With DFT-HSE06, we obtain for Nb₂TiVS₈ [Cm, monoclinic] (+3% (001) biaxial strain) a net moment of 0.18 μB per atom.

With DFT-r2SCAN, we obtain for PbCdSSe [Pmm2, orthorhombic] a mean electron mass of 0.45 electron masses.

With BLYP, we obtain for Cs₂MnSnTe₄ [Fddd, orthorhombic] (+3.6% axial strain in the [010] direction) a volume of 47.3 Å³ per atom. Experiment gives unstrained Cs2MnSnTe4 (Fddd) a volume of 41.67 Å³/atom (diffraction).

With DFT-PBE, we obtain for MoNi₂P₁₂ [C2/c, monoclinic] a largest spin moment on one atom of 0.000 μB.

With DFT-PBE, we obtain for ordered In₀.₅Ga₀.₅Sb₀.₅As₁.₅ [P3m1, trigonal] a density of 5.129 g/cm³, a mean distance to the nearest neighbour of 2.628 Å, a lattice constant a of 4.599 Å, a lattice constant c of 9.387 Å and a mean distance from the Sb site to its 4 nearest neighbours of 2.662 Å.

Calculations on ordered Ta₀.₅Nb₀.₅O₂ [Cmmm, orthorhombic] with DFT-PBEsol yield an energy of formation of -2.67 eV per atom.

With MACE-MPA-0 (machine-learned potential), we obtain for CrMoN₂ [P6₃/mmc, hexagonal] (P3̄m1 ordered phase, 25% dissimilar pairs) an energy relative to the P3m1 order with 12% unlike pairs of 5.331 meV/atom.

Calculations on In₂AlSbAs₂ [P3m1, trigonal] with DFT-PBEsol (remark: without LO-TO splitting) yield a top optical phonon of 340 cm⁻¹.

Calculations on Cu3Au-type PdCu₃ (+1% (001) biaxial strain) with PET-OMat-S (machine-learned potential) yield an energy relative to the unstrained cell of 1.120 meV/atom and a mean in-plane stress, positive in tension of 1.353 GPa.

Calculations on Fe₄PtNi₃ [C2/m, monoclinic] (+1% (001) biaxial strain) with DFT-PBE yield a volume of 12.1 Å³ per atom.

With DFT-r2SCAN, we obtain for TaC [P3m1, trigonal] (pressurized to 2 GPa) a density of states within about 0.4 eV of the Fermi level of 0.372 states/eV per atom.

Calculations on ordered Ta₀.₅Nb₀.₅N [C2, monoclinic] with DFT (LDA) (remark: doubtful: it includes the strain energy of another functional's geometry) yield an energy of formation of -1.56 eV per atom.

With DFT-PBE, we obtain for a two-dimensional crystal of CdO (in the SnO lattice) an ionization potential of 5.32 eV.

Calculations on sillimanite (Al2SiO5) [Pnma] (+2% uniaxial strain along [001]) with rigid-ion Morse (force field) yield a volume of 10.1 Å³ per atom. As measured, unstrained Al2SiO5 (Pnma) has a volume of 10.35 Å³/atom (diffraction).

With PET-OMAD-S (machine-learned potential), we obtain for LiRhSc₂ [Fm3̄m, cubic] a longitudinal speed of sound in a polycrystal of 5.042 km/s, a transverse speed of sound in a polycrystal of 2.351 km/s and an elastic Debye temperature of 306.8 K.

Calculations on BiAsSTe₂ [R3m, rhombohedral] with PBE+D3(BJ) yield an elastic constant C44 of 30.98 GPa and a Poisson's ratio (Hill average) of 0.235.

With DFT-PBE, we obtain for MgCuPCl [Pmm2, orthorhombic] (pressurized to 1.5 GPa) a volume of 21.8 Å³ per atom.

With DFT-PBE, we obtain for Rb₃Au₃Sb₂ [R3̄m, rhombohedral] (-2.25% axial strain in the [0001] direction) a lattice constant a of 6.727 Å, a lattice constant c of 21.49 Å, a density of 6.452 g/cm³, a mean distance to the nearest neighbour of 3.058 Å, a shortest distance from Sb to its first shell of neighbours of 2.676 Å and a longest distance from Sb to its first shell of neighbours of 2.676 Å. Experimentally, unstrained Rb3Au3Sb2 (R-3m) has a = 6.443, c = 21.69 Å (diffraction).

Calculations on Zr₄Al₃ [P6/mmm, hexagonal] (-2.4% (0001) biaxial strain) with EAM (force field) (remark: doubtful: it relaxed to a cell whose proportions differ from the given one's by over 8%) yield an energy relative to the unstrained cell of 13.08 meV/atom and a mean in-plane stress, positive in tension of -4.369 GPa.

Calculations on Cs2LuAgI6 [Fm-3m] (+1.5% shear strain between [110] and [001]) with HSE06@PBE yield a calculated band gap of 3.15 eV.

With HSE06@PBE, we obtain for B₆N₅As [R32, rhombohedral] (pressurized to 4.5 GPa) a calculated smallest direct gap of 2.465 eV.

Calculations on WS₃ [P6/mmm, hexagonal] with DFT (LDA) yield a density of states within about 0.4 eV of the Fermi level of 0.555 states/eV per atom.

With DFT-PBEsol, we obtain for ordered Mg₀.₇₅Zn₀.₂₅O [R3̄m, rhombohedral] (-0.75% (101̄0) biaxial strain) (remark: doubtful) a strain normal to the (10-10) plane of 0.340 %.

Calculations on AlCu [P63/mmc] with DFT-PBE yield a density of states within about 0.2 eV of the Fermi level of 0.428 states/eV per atom and a mean Fermi velocity of 9.603 10⁵ m/s.